CaIn2Se4 (I-4) | PET-MAD-S 1.6+D3(BJ) (machine-learned potential) (remark: without LO-TO splitting) | top zone-centre optical mode: 230 cm⁻¹
ordered Zn0.5Cd0.5Te (P-4m2) | r2SCAN (remark: without LO-TO splitting) | top zone-centre optical mode: 169 cm⁻¹
Ga2Cd2O5 (P-3m1) | rev-vdW-DF2 (remark: without LO-TO splitting) | top zone-centre optical mode: 505 cm⁻¹
ordered AlAs0.5Sb0.5 (R3m), -4.5% axial strain along [0001] at fixed cross-section | MACE-MPA-0 (machine-learned potential) (remark: without LO-TO splitting) | top zone-centre optical mode: 357 cm⁻¹
Pb2HfTiO6 (Imm2) | PBEsol (remark: without LO-TO splitting) | top zone-centre optical mode: 810 cm⁻¹
hexagonal GeSb4Te7, biaxially strained by +2.4% in the (0001) plane | r2SCAN+rVV10 (remark: without LO-TO splitting) | top zone-centre optical mode: 165 cm⁻¹
RuLiP (P-62m) | PBEsol (remark: without LO-TO splitting) | top zone-centre optical mode: 520 cm⁻¹
Li2ClBr (R-3m), +2.25% shear strain between [1-100] and [0001] | PBE (remark: without LO-TO splitting) | top zone-centre optical mode: 369 cm⁻¹
HgCdSSe (R3m) | Stillinger-Weber (force field) (remark: without LO-TO splitting) | top zone-centre optical mode: 357 cm⁻¹
PtMo (P-6m2), biaxially strained by -1% in the (0001) plane | PBEsol (remark: without LO-TO splitting) | top zone-centre optical mode: 217 cm⁻¹
tetragonal WSi2 (I4/mmm) | PBEsol (remark: without LO-TO splitting) | top zone-centre optical mode: 447 cm⁻¹; vs experiment: WSi2 (I4/mmm): highest zone-centre phonon 450 cm⁻¹ (film, Raman scattering)
HfSSe (C2/m), under 1.5 GPa | PET-MAD-S 1.6+D3(BJ) (machine-learned potential) (remark: without LO-TO splitting) | top zone-centre optical mode: 312 cm⁻¹
SnFeCa2O6 (P4/mmm) | MACE-MPA-0 (machine-learned potential) (remark: without LO-TO splitting) | top zone-centre optical mode: 774 cm⁻¹
ordered Sn0.25Si0.25Ge0.5 (Pmm2), under 2 GPa | GFN1-xTB (tight binding) (remark: without LO-TO splitting) | top zone-centre optical mode: 355 cm⁻¹
InSc2AlN4 (P3m1) | PBE (remark: without LO-TO splitting) | top zone-centre optical mode: 711 cm⁻¹
TaInSr2O6 (P4/mmm) | SevenNet-0+D3(BJ) (machine-learned potential) (remark: without LO-TO splitting) | top zone-centre optical mode: 798 cm⁻¹
WGeSi (I4mm), biaxially strained by +1.5% in the (001) plane | SevenNet-l3i5 (machine-learned potential) (remark: without LO-TO splitting) | top zone-centre optical mode: 400 cm⁻¹
Mg3SbH3 (Pm-3m) | LDA (remark: without LO-TO splitting) | top zone-centre optical mode: 577 cm⁻¹
trigonal Se (P3121), +3% biaxial strain in the (0001) plane | r2SCAN+D3(BJ) (remark: without LO-TO splitting) | top zone-centre optical mode: 243 cm⁻¹; vs experiment: unstrained Se (trigonal, P3121): highest zone-centre phonon 233 cm⁻¹ (vibrational spectroscopy)
V2Y2O3S3 (P-4m2) | CHGNet 0.3.0 (machine-learned potential) (remark: without LO-TO splitting) | top zone-centre optical mode: 520 cm⁻¹
cubic AgK2SbCl6, under 4 GPa | PBEsol (remark: without LO-TO splitting) | top zone-centre optical mode: 335 cm⁻¹
FeMnF4 (Cmmm) | MACE-MPA-0 (machine-learned potential) (remark: without LO-TO splitting) | top zone-centre optical mode: 394 cm⁻¹
Zr4S2Se3Te3 (P3m1) | PBE+D3(BJ) (remark: without LO-TO splitting) | top zone-centre optical mode: 307 cm⁻¹
BeZrSi (P6_3/mmc), biaxially strained by -3% in the (11-20) plane | PBEsol (remark: without LO-TO splitting) | top zone-centre optical mode: 726 cm⁻¹
AlInPSb (Pmm2), under uniaxial strain of -1.2% in the [001] direction | PBEsol+D3(BJ) (remark: without LO-TO splitting) | top zone-centre optical mode: 396 cm⁻¹
HfTiN2 (P4/mmm), +3% biaxial strain in the (001) plane | PBEsol (remark: without LO-TO splitting) | top zone-centre optical mode: 597 cm⁻¹
ordered Si0.5Ge0.25Sn0.25 (P-4m2), +2% biaxial strain in (001), no Poisson relaxation | PET-MAD-S 1.6 (machine-learned potential) (remark: without LO-TO splitting) | top zone-centre optical mode: 359 cm⁻¹
GaB2As3 (Imm2) | PET-OMat-S (machine-learned potential) (remark: without LO-TO splitting) | top zone-centre optical mode: 620 cm⁻¹
1T-TaSe2 (P-3m1), biaxially strained by -2.25% in the (0001) plane | r2SCAN+rVV10 (remark: without LO-TO splitting) | top zone-centre optical mode: 277 cm⁻¹
HgCuAgI4 (P222), biaxially strained by +0.8% in the (100) plane | PBE (remark: without LO-TO splitting) | top zone-centre optical mode: 128 cm⁻¹
HfGeSi2O8 (C2/m) | SevenNet-0 (machine-learned potential) (remark: without LO-TO splitting) | top zone-centre optical mode: 867 cm⁻¹
Cd2Na4CS2 (P4/mmm) | PBE (remark: without LO-TO splitting) | top zone-centre optical mode: 305 cm⁻¹